{"formula": "ordered Hf0.5Zr0.5S1.5Se0.5", "sg": "Pm, #6", "xc": "PBE0@PBE", "theoretical smallest valence-to-conduction band gap at the same k-point [eV]": 2.338}
{"formula": "ZrHf2S2Se4", "sg": "Cm, #8", "case": "isolated sheet, 1 layer", "xc": "HSE06@PBE", "theoretical smallest valence-to-conduction band gap at the same k-point [eV]": 1.621}
{"formula": "TiSnS4", "sg": "Imma", "case": "(110) surface, 5.0 Å film", "xc": "HSE03", "theoretical smallest valence-to-conduction band gap at the same k-point [eV]": 1.385}
{"formula": "wurtzite cadmium selenide(10-10) surface", "case": "3.7 Å film", "xc": "HSE06@PBE", "theoretical smallest valence-to-conduction band gap at the same k-point [eV]": 2.543, "measured": "bulk CdSe (hexagonal, P63mc): band gap = 1.74 eV"}
{"formula": "InGaAs2", "sg": "P3m1", "xc": "HSE06+D3(BJ)", "theoretical smallest valence-to-conduction band gap at the same k-point [eV]": 0.161, "measured": "Ga0.5In0.5As (alloy, F-43m): band gap = 0.75 eV"}
{"formula": "ordered Hf0.5Zr0.5S2", "sg": "P2/m, #10", "case": "isolated sheet, 1 layer", "xc": "HSEsol", "theoretical smallest valence-to-conduction band gap at the same k-point [eV]": 1.866}
{"formula": "GaInNAs(11-20) surface", "sg": "R3m, #160", "case": "7.4 Å film", "xc": "DFT-PBE", "theoretical smallest valence-to-conduction band gap at the same k-point [eV]": 0.453}
{"formula": "ordered Zr0.5Ti0.5O2(001) surface", "sg": "P2/c, #13", "case": "10.2 Å film", "xc": "DFT-HSE06", "theoretical smallest valence-to-conduction band gap at the same k-point [eV]": 3.887, "measured": "bulk Zr0.5Ti0.5O2 (alloy, Pbcn): band gap = 3.65 eV (diffuse reflectance at room temperature)"}
{"formula": "SiO2 (silica)", "sg": "I41/amd, #141", "case": "(100) facet, 3.5 Å film", "xc": "HSE06@PBE", "theoretical smallest valence-to-conduction band gap at the same k-point [eV]": 7.170, "measured": "bulk SiO2 (P42/mnm): optical gap = 8.75 eV (single crystal, 290 K, optical absorption threshold)"}
{"formula": "monoclinic AlGaO3", "xc": "DFT-PBE", "theoretical smallest valence-to-conduction band gap at the same k-point [eV]": 3.556, "measured": "AlGaO3 (alloy, R-3c): band gap = 6.45 eV (film, XPS energy-loss onset)"}
{"formula": "wurtzite aluminum phosphide(10-10) surface", "case": "13.5 Å film", "xc": "MS2", "theoretical smallest valence-to-conduction band gap at the same k-point [eV]": 2.387, "measured": "bulk AlP (F-43m): smallest direct gap = 3.62 eV (experimental value from Madelung's handbook)"}
{"formula": "3R-molybdenum disulfide", "sg": "R3m, #160", "xc": "rVV10", "theoretical smallest valence-to-conduction band gap at the same k-point [eV]": 1.605}
{"formula": "ordered Mg0.25Cd0.75O", "sg": "Amm2, #38", "xc": "DFT (LDA)", "theoretical smallest valence-to-conduction band gap at the same k-point [eV]": 0.221}
{"formula": "ordered Mg0.25Cd0.25Zn0.5S(11-20) surface", "sg": "P3m1, #156", "case": "9.8 Å film", "xc": "DFT-PBEsol", "theoretical smallest valence-to-conduction band gap at the same k-point [eV]": 2.268}
{"formula": "ordered Ga0.5Al0.5Te", "sg": "P3m1, #156", "xc": "DFT (LDA)", "theoretical smallest valence-to-conduction band gap at the same k-point [eV]": 0.819}
{"formula": "ordered Hf0.5Zr0.5O2", "sg": "C2/m, #12", "case": "isolated sheet, 2 layers", "xc": "HSE06@PBE", "theoretical smallest valence-to-conduction band gap at the same k-point [eV]": 6.425}
{"formula": "ordered In0.25Ga0.25Al0.5N(100) surface", "sg": "I-4, #82", "case": "11.3 Å film", "xc": "PBE0@PBE", "theoretical smallest valence-to-conduction band gap at the same k-point [eV]": 2.276}
{"formula": "ordered Sc0.5Al0.5N(11-20) surface", "sg": "P3m1, #156", "case": "8.4 Å film", "xc": "DFT-PBE", "theoretical smallest valence-to-conduction band gap at the same k-point [eV]": 2.168}
{"formula": "cubic potassium hexafluorosilicate", "sg": "Fm-3m, #225", "xc": "DFT-PBE", "theoretical smallest valence-to-conduction band gap at the same k-point [eV]": 7.190, "measured": "optical gap = 9.6 eV (powder, 7.3 K, exciton peak in synchrotron VUV luminescence excitation spectrum)"}
{"formula": "BiSbSeTe2", "sg": "Pm", "case": "sheet, 1 layer", "xc": "PBE+D3(BJ)", "theoretical smallest valence-to-conduction band gap at the same k-point [eV]": 0.913}
{"formula": "magnesium zinc oxide MgZn2O3", "sg": "Imm2, #44", "xc": "DFT-HSE06", "theoretical smallest valence-to-conduction band gap at the same k-point [eV]": 3.099, "measured": "MgZn2O3 (alloy, P63mc): band gap = 3.99 eV (film, optical transmission)"}
{"formula": "ordered Mg0.75Zn0.25O(11-20) surface", "sg": "R-3m, #166", "case": "6.0 Å film", "xc": "HSEsol", "theoretical smallest valence-to-conduction band gap at the same k-point [eV]": 2.964}
{"formula": "ordered In0.5Ga0.5As0.5P0.5(010) surface", "sg": "Pmc21, #26", "case": "7.2 Å film", "xc": "HSE06@PBE", "theoretical smallest valence-to-conduction band gap at the same k-point [eV]": 1.757}
{"formula": "tin platinum sulfide SnPtS4", "sg": "P2/m, #10", "case": "isolated sheet, 4 layers", "xc": "PBE+D3(BJ)", "theoretical smallest valence-to-conduction band gap at the same k-point [eV]": 1.262}
{"formula": "B3PAsSb(11-20) surface", "sg": "P3m1, #156", "case": "6.8 Å film", "xc": "PBE0@PBE", "theoretical smallest valence-to-conduction band gap at the same k-point [eV]": 1.940}
{"formula": "ordered Cd0.5Hg0.5S0.5Se0.5(11-20) surface", "sg": "R3m, #160", "case": "4.2 Å film", "xc": "DFT-PBEsol", "theoretical smallest valence-to-conduction band gap at the same k-point [eV]": 1.532}
{"formula": "ZnO (zinc oxide)", "sg": "F-43m, #216", "case": "(110) facet, 9.7 Å film", "xc": "HSE06@PBE", "theoretical smallest valence-to-conduction band gap at the same k-point [eV]": 2.785, "measured": "bulk ZnO (zinc blende, F-43m): band gap = 3.27 eV"}
{"formula": "ordered Cd0.5Hg0.5S(11-20) surface", "sg": "R3m, #160", "case": "10.5 Å film", "xc": "PBE0@PBE", "theoretical smallest valence-to-conduction band gap at the same k-point [eV]": 2.425}
{"formula": "ordered In0.4Ga0.6Sb(100) surface", "sg": "Imm2, #44", "case": "8.9 Å film", "xc": "DFT-PBEsol", "theoretical smallest valence-to-conduction band gap at the same k-point [eV]": 0.691, "measured": "bulk In0.4Ga0.6Sb (alloy, F-43m): band gap = 0.4 eV (polycrystal, 300 K, electrical and optical)"}
{"formula": "alpha′-gallium(III) sulfide(010) surface", "sg": "Cc, #9", "case": "13.1 Å film", "xc": "HSE06@PBE", "theoretical smallest valence-to-conduction band gap at the same k-point [eV]": 2.730, "measured": "bulk Ga2S3 (monoclinic, Cc): band gap = 3.05 eV (single crystal, 300 K, thermoreflectance)"}
{"formula": "Cd2P3I", "sg": "C2/c, #15", "xc": "DFT-PBEsol", "theoretical smallest valence-to-conduction band gap at the same k-point [eV]": 1.464, "measured": "Cd2P3I (Cc): band gap = 1.83 eV"}
{"formula": "β-magnesium chloride", "case": "isolated sheet, 1 layer", "xc": "rev-vdW-DF2", "theoretical smallest valence-to-conduction band gap at the same k-point [eV]": 5.963, "measured": "bulk MgCl2 (R-3m): band gap = 9.2 eV"}